First-principles data

Crystal & Symmetry & Case & experimental value & Functional & Remark & Result \\
\hline
Mo12Sn3Pb & Fm-3 & - & - & r2SCAN & - & density of states within about 0.4 eV of the Fermi energy 0.565 states/eV per atom; formation energy referenced to the Pm-3n phases of Mo3Sn and Mo3Pb -0.390 meV/atom \\
SrAgSi & P63/mmc & - & - & r²SCAN+SOC & - & density of states within about 0.4 eV of the Fermi energy 0.679 states/eV per atom \\
Cu3Au-type PtCu3 & - & silicon on the platinum site (Si_Pt), 1 out of 8 & - & N12 & - & density of states within about 0.4 eV of the Fermi energy 0.288 states/eV per atom \\
Hf2ZrRh & P4/mmm & neutral hafnium on the rhodium site (Hf_Rh), supercell of 32 atoms & - & HSE06 & - & density of states within about 0.4 eV of the Fermi energy 0.804 states/eV per atom \\
SnSi3CGe3 & R3m & indium on the tin site (In_Sn), 1 out of 4 & - & HSE06 & - & density of states within about 0.4 eV of the Fermi energy 0.100 states/eV per atom \\
Sc4PdGa3 & Pmm2 & neutral palladium vacancy (V_Pd), supercell of 32 atoms & - & PBEsol & - & density of states within about 0.4 eV of the Fermi energy 0.859 states/eV per atom \\
AgZn2MnS4 & I-42m & aluminum on the zinc site (Al_Zn), 1 out of 8 & - & vdW-DF-C09 & - & density of states within about 0.4 eV of the Fermi energy 0.277 states/eV per atom; spin polarization around the Fermi energy 97.93 %; total magnetization of the cell 17 Bohr magnetons; highest spin magnetic moment among all atomic sites 3.956 Bohr magnetons \\
BaIn4Ge2 & P42/mnm & - & - & HSE06 & - & density of states within about 0.4 eV of the Fermi energy 0.408 states/eV per atom \\
YMn6Ge6 & P6/mmm & - & ordered moment = 1.98 μB (for Mn, 2 K, neutron diffraction) & AM05 & - & density of states within about 0.4 eV of the Fermi energy 0.597 states/eV per atom; spin polarization around the Fermi energy 15.78 %; highest spin magnetic moment among all atomic sites 1.922 Bohr magnetons \\
Hf2PdAl3 & P63/mmc & tin on the aluminum site (Sn_Al), 1 out of 18 & - & r²SCAN+rVV10 & - & density of states within about 0.4 eV of the Fermi energy 0.719 states/eV per atom \\
Y5Si3 & P63/mcm & - & - & r2SCAN & - & density of states within about 0.4 eV of the Fermi energy 0.560 states/eV per atom \\
LaYSc6 & P-6m2 & - & - & r2SCAN & - & density of states within about 0.4 eV of the Fermi energy 1.610 states/eV per atom \\
Cu2InSeS2 & Cc & antimony on the selenium site (Sb_Se), 1 out of 6 & - & BEEF-vdW & - & density of states within about 0.4 eV of the Fermi energy 0.450 states/eV per atom \\
IrNi2Pd3 & Amm2 & - & - & TPSS & - & density of states within about 0.4 eV of the Fermi energy 1.486 states/eV per atom; spin polarization around the Fermi energy -36.22 %; highest spin magnetic moment among all atomic sites 0.932 Bohr magnetons \\
Sr4SnP & P4/mmm & - & - & TM & - & density of states within about 0.4 eV of the Fermi energy 0.408 states/eV per atom \\
Ta2TiSi2C5 & P3m1 & boron on the carbon site (B_C) (next to 4 Si), 1 out of 15 & - & rev-vdW-DF2 & - & density of states within about 0.4 eV of the Fermi energy 0.278 states/eV per atom \\
Sc2Ni3Zn & P63/mmc & - & - & LDA & - & density of states within about 0.4 eV of the Fermi energy 0.675 states/eV per atom \\
ScPd5Te & P4/mmm & sulfur on the tellurium site (S_Te), 1 out of 4 & - & r²SCAN+rVV10+SOC & - & density of states within about 0.4 eV of the Fermi energy 0.358 states/eV per atom \\
La2Cu4Ge3As & P4mm & - & - & r2SCAN & - & density of states within about 0.4 eV of the Fermi energy 0.212 states/eV per atom \\
TiPdZn2 & F-43m & - & - & WC & - & density of states within about 0.4 eV of the Fermi energy 0.487 states/eV per atom \\
CaInB2O6 & R-3 & silicon on the indium site (Si_In), 1 out of 4 & - & HSE06 & - & density of states within about 0.4 eV of the Fermi energy 0.351 states/eV per atom \\
Y3PSb2 & C2/m & - & - & r2SCAN & - & density of states within about 0.4 eV of the Fermi energy 0.143 states/eV per atom \\
TaNi5 & F-43m & copper on the nickel site (Cu_Ni) (16-fold site), 1 out of 20 & - & WC & - & density of states within about 0.4 eV of the Fermi energy 0.795 states/eV per atom \\
HfAgZn & I4mm & neutral Hf vacancy, 27-atom cell & - & vdW-DF-C09 & - & density of states within about 0.4 eV of the Fermi energy 0.694 states/eV per atom \\
PbTe3 & P4/nmm & phosphorus on the tellurium site (P_Te) (next to 6 Te), 1 out of 24 & - & vdW-DF & doubtful & density of states within about 0.4 eV of the Fermi energy 0.419 states/eV per atom \\
Sn2GeSi11 & P1 & - & - & r2SCAN & - & density of states within about 0.4 eV of the Fermi energy 0.116 states/eV per atom \\
Ba2Ir3O9 & I23 & Y substituting for Ba, 1 in 4 & - & LDA & - & density of states within about 0.4 eV of the Fermi energy 0.640 states/eV per atom \\
AuCu3Al2 & I41/amd & - & - & BEEF-vdW & - & density of states within about 0.4 eV of the Fermi energy 0.230 states/eV per atom \\
Mg7In2 & P-31m & - & - & r2SCAN & - & density of states within about 0.4 eV of the Fermi energy 0.371 states/eV per atom \\
MnPt2Sn4 & R-3m & Au substituting for Pt, 1 in 8 & - & vdW-DF-C09 & - & density of states within about 0.4 eV of the Fermi energy 0.438 states/eV per atom; spin polarization around the Fermi energy -15.02 %; total magnetization of the cell 14.39 Bohr magnetons; highest spin magnetic moment among all atomic sites 3.619 Bohr magnetons \\
Cr2Al3 & P4132 & - & - & HSE12s & - & density of states within about 0.4 eV of the Fermi energy 0.511 states/eV per atom \\
Ta2V3Ni & R-3m & neutral Ta-on-V antisite, 24-atom cell & - & LDA & - & density of states within about 0.4 eV of the Fermi energy 1.120 states/eV per atom \\